DFT results

Crystal & Symmetry & Case & Method & Remark & Result & measured \\
\hline
CoPtGe2 & P21/m & Au substituting for Co, 1 in 8 & r2SCAN & - & density of states within about 0.4 eV of the Fermi level 0.304 states/eV per atom & - \\
rhombohedral LaGaO3 & R-3c & Ta substituting for La, 1 in 8 & TASK & - & net spin moment of the cell 1.998 μB; largest spin moment on one atom 1.446 μB & - \\
V2MoMn intermetallic & Pmma, #51 & - & PBEsol & - & calculated band gap 0.00 eV & - \\
Ca2AgGa6Sn intermetallic & P-4m2, #115 & Vac_Ca^×, supercell of 30 atoms & HSE06 & - & density of states within about 0.4 eV of the Fermi level 0.225 states/eV per atom & - \\
PdPtGe & P31m & neutral Pd vacancy, 27-atom cell & MS2 & - & density of states within about 0.4 eV of the Fermi level 0.242 states/eV per atom & - \\
Nb3In & Pm-3n & Au substituting for In, 6.25% Au & HSEsol & doubtful: the cell isn't fully relaxed & density of states within about 0.4 eV of the Fermi level 0.950 states/eV per atom & - \\
Fe3Pd13 intermetallic & Amm2, #38 & Ag_Pd (site 3 of 7), substitution level 1/26 & PET-OMat-S (machine-learned potential) & - & substitution energy 0.22 eV & - \\
TiPt2Ga intermetallic & Pmmn, #59 & Al_Ga, substitution level 1/8 & r2SCAN & - & lattice constant a 4.617 Å; lattice constant b 5.519 Å; lattice constant c 4.713 Å; mean distance from the doped site to its 12 nearest neighbours 2.764 Å; change in volume per atom -0.013 % & - \\
sodium barium ruthenium oxide NaBa2RuO6 & Fm-3m, #225 & - & HSE06 & - & largest spin moment on one atom 0.692 μB & - \\
MoNi2 intermetallic & I4/mmm, #139 & (0 0 1) slab, 21.5 Å thin film & PBEsol & - & density of states within about 0.2 eV of the Fermi level 1.053 states/eV per atom & - \\
TaMoIr2 intermetallic & P4/mmm, #123 & - & r2SCAN & - & density of states within about 0.4 eV of the Fermi level 0.728 states/eV per atom & - \\
Al3GaGe4Se4 & Pm, #6 & - & HSE06+D3(BJ) & - & calculated band gap 1.33 eV & - \\
tin selenide & P21/m, #11 & sheet, 1L nanosheet & r²SCAN+rVV10 & doubtful: the cells may differ in a second way, such as a distortion that only some of them made, so their differences needn't come from the stated change & ionization energy 4.46 eV & SnSe (orthorhombic (GeS-type, Pnma)): ionisation energy = 4.92 eV ((100) face, XPS secondary cut-off) \\
Tl3AsSeS2 & Cm & - & r2SCAN & - & mean electron effective mass 0.76 m_e & - \\
strontium gold phosphide SrAuP & P-6m2, #187 & (11-20) slab, 4.3 Å thin film & vdW-DF2 & - & ionization energy 2.88 eV & - \\
CaAg2GeS4 & I222, #23 & - & EV93 & - & calculated band gap 0.89 eV & - \\